Computed values

HSE06+D3(BJ) predicts that Pt2TeSeS2 in P3m1 (1 + 1 superlattice) has a theoretical electronic band gap of 0.0 eV.

revPBE0 predicts that SnGeSi6 in I-4, tetragonal (3/3 SL) has a theoretical electronic band gap of 1.7 eV.

HSE06+D3(BJ) gives a two-dimensional (2D) nanosheet of Ni2SnTe2 (2L, θ = 180°, Te atop Ni) a theoretical electronic band gap of 0.0 eV.

HSE predicts that NbPd4 in I4/m, tetragonal has a theoretical electronic band gap of 0.0 eV.

HSE predicts that GaPO4 (gallium(III) phosphate) in I-4, tetragonal has a theoretical electronic band gap of 6.9 eV. As measured, GaPO4 (P3121) has a band gap of 7.1 eV.

optB88-vdW gives tetragonal zircon BiVO4 in I41/amd a theoretical electronic band gap of 2.8 eV.

evGW0@r2SCAN predicts that Cu2AlInBr8 in C2, monoclinic (1/1 SL) has a theoretical electronic band gap of 3.5 eV.

SCAN0 gives InP (indium monophosphide) in P42/mnm, tetragonal a theoretical electronic band gap of 2.3 eV. Experiment gives InP (sphalerite, F-43m) a band gap of 1.35 eV (at Γ).

r²SCAN gives Ca2MgH6 in P-3m1 a theoretical electronic band gap of 2.5 eV.

MN12-SX gives LiCaCl3 in R3c, rhombohedral a theoretical electronic band gap of 6.7 eV.

MS-B86bl gives TiNbC in P-3m1, trigonal (4/4 SL) a theoretical electronic band gap of 0.0 eV.

GGA-PBEsol predicts that Ta3Nb3Pt2 in R-3, rhombohedral (2/2 SL) has a theoretical electronic band gap of 0.0 eV.